With r2SCAN meta-GGA, we obtain for monoclinic YGa$_{4}$InN$_{6}$ [Cm] a calculated direct band gap of 1.730 eV. With GW (G0W0@PBE), we obtain for hexagonal MoSeTe [P-6m2] (-4.5% (0001) biaxial strain, out-of-plane dimension fixed) a calculated direct band gap of 1.060 eV. With B3LYP, we obtain for tetragonal Zn$_{4}$PbS$_{5}$ [I-4m2] a calculated direct band gap of 2.903 eV. With GGA-PBEsol, we obtain for a sheet of SnSe a calculated direct band gap of 0.724 eV. With HSE06@PBE, we obtain for SnSi4Ge5 [Cm] (-1% uniaxial strain along [001]) a calculated direct band gap of 1.178 eV. With HSEsol, we obtain for orthorhombic Rb$_{2}$S$_{3}$ [Cmc2$_{1}$] (lattice fixed to that of K$_{2}$S$_{3}$) a calculated direct band gap of 2.414 eV. With HSE06 hybrid DFT, we obtain for Y3Sc4GaN8 [Pmmm] a calculated direct band gap of 1.145 eV. With mBJ, we obtain for tetragonal Al$_{2}$GaF$_{9}$ [P4/mmm] (-1.5% [110] uniaxial strain) a calculated direct band gap of 9.534 eV. Calculations on trigonal Al$_{2}$InSb$_{3}$ [P3m1] with HSE06 hybrid DFT yield a calculated direct band gap of 1.142 eV. Calculations on an isolated sheet of W$_{3}$S$_{4}$Se$_{2}$ (both in-plane lattice constants changed by +1.2%) with HSE06@PBE yield a calculated direct band gap of 2.123 eV. Calculations on CuPt-ordered In$_{0.5}$Al$_{0.5}$P [R3m] with HSE06@PBE yield a calculated direct band gap of 2.164 eV. In experiments on In0.5Al0.5P (zincblende random alloy, F-43m), the smallest direct gap is 2.6 eV (film, low-temperature optical absorption). Calculations on monoclinic Al$_{2}$InScN$_{4}$ [Pm] (biaxial ε$_{∥}$ = +0.5%, (100) plane) with GW (G0W0@PBE) yield a calculated direct band gap of 3.298 eV. With HSEsol, we obtain for triclinic CsSb$_{2}$Se$_{4}$ [P-1] (+3% (001) biaxial strain, out-of-plane dimension fixed) a calculated direct band gap of 1.769 eV. Calculations on orthorhombic ordered PbS$_{0.5}$Se$_{0.5}$ [Pmm2] with GGA-PBE yield a calculated direct band gap of 0.475 eV. In experiments on PbS0.5Se0.5 (alloy, Fm-3m), the band gap is 0.33 eV (300 K). With B3LYP, we obtain for tetragonal TiLi$_{2}$F$_{6}$ [P4$_{2}$/mnm] (-0.5% [100] uniaxial strain) a calculated direct band gap of 6.817 eV. With GGA-PBE, we obtain for tetragonal ZnCa$_{2}$N$_{2}$ [I4/mmm] (-1.2% [110] uniaxial strain) a calculated direct band gap of 0.987 eV. When unstrained ZnCa2N2 (crystalline ZnCa2N2, I4/mmm) is measured, the smallest direct gap is 1.9 eV (powder). With GW (G0W0@PBEsol), we obtain for cubic ZnF$_{2}$ [Fm-3m] (under an applied pressure of 2.5 GPa) a calculated direct band gap of 7.578 eV. In experiments on ZnF2 (P42/mnm) at ambient pressure, the band gap is 7.0 eV. With HSE06@PBE, we obtain for trigonal Hf$_{3}$SnO$_{8}$ [P3m1] (biaxial ε$_{∥}$ = -3%, (10-10) plane) a calculated direct band gap of 5.527 eV. With PBE0, we obtain for CuAu2TeS3I [Cm] (on the lattice of CuAg2TeS3I) a calculated direct band gap of 1.558 eV. Calculations on trigonal Al$_{3}$NP$_{2}$ [P3m1] with r2SCAN meta-GGA yield a calculated direct band gap of 0.593 eV. Calculations on trigonal ordered AlSe$_{0.25}$S$_{0.75}$ [P3m1] (lattice fixed to that of Ga$_{4}$SeS$_{3}$) with HSE06@PBE yield a calculated direct band gap of 3.076 eV. Calculations on rhombohedral Al$_{2}$GaLuO$_{6}$ [R3] with RPBE yield a calculated direct band gap of 3.857 eV. With PBE0@PBE, we obtain for pyrochlore Cd$_{2}$Sb$_{2}$O$_{7}$ a calculated direct band gap of 2.620 eV. With HSE03, we obtain for an isolated sheet of BiSbSeTe$_{2}$ (lattice fixed to that of InSbSeTe$_{2}$) a calculated direct band gap of 1.362 eV.